DFT results

1. BaHg (space group Pm-3m): r²SCAN volume 36 Å³/atom
2. orthorhombic Pd₅SnTe₂ (space group No. 55): r²SCAN volume 19 Å³/atom
3. rhombohedral Al₂(CN₂)₃ (space group No. 167): HSE06 volume 11 Å³/atom
4. BeSnAsP (space group Cc): r2SCANh volume 21 Å³/atom
5. orthorhombic HoPdGa₂ (space group No. 63): r²SCAN volume 18 Å³/atom
6. orthorhombic BaCaSi (space group No. 62): vdW-DF-cx volume 32 Å³/atom
7. sinhalite (MgAlBO₄): r²SCAN volume 9 Å³/atom [experiment: volume 8.66 Å³/atom (diffraction)]
8. SnGe2Si (space group I-42d): HSE06 volume 25 Å³/atom